DFT results

At the PBEsol+D3(BJ) level, carbon dioxide (space group Pnma) (pressurized to 3 GPa) shows a volume of 11.6 Å³/atom. As measured, CO2 (Pa-3) at ambient pressure has a volume of 14.82 Å³/atom (150 K, diffraction).

At the SCAN+rVV10 level, C26H20N2O4Se4 (space group C2/c) shows a volume of 10.8 Å³/atom.

According to DFT-HSE06, TiCu₂Al (space group P4/mmm) has a net magnetic moment of 0.26 μB/atom.

According to r2SCAN+SOC, MoCo (space group R-3m) (remark: not the ground state) has a net magnetic moment of 0.80 μB/atom.

According to DFT-HSE06, SnPtO₄ (space group Cmmm) (+1.5% biaxial strain parallel to (100), zero out-of-plane strain) has a calculated smallest direct gap of 1.335 eV, an energy relative to the unstrained cell of 9.996 meV/atom and a mean in-plane stress, positive in tension of 9.006 GPa.

According to DFT-r2SCAN, WTi₂Al₃ (space group Amm2) (uniaxial strain ε = -2.4% along [001]) has a density of states within about 0.2 eV of the Fermi level of 0.638 states/eV per atom, an energy relative to the unstrained cell of 3.219 meV/atom and a uniaxial stress, positive in tension of -2.509 GPa.

According to HSE12, tantalum disulphide (space group Fmm2) (lattice fixed to that of TaSe₂) has a calculated band gap of 0.00 eV.

At the PBEsol+DMFT level, Na₂NiCl₅ (space group I4mm) shows a largest lasting moment of a d shell in the paramagnet of 1.023 μB and a largest instantaneous moment of a d shell of 1.395 μB.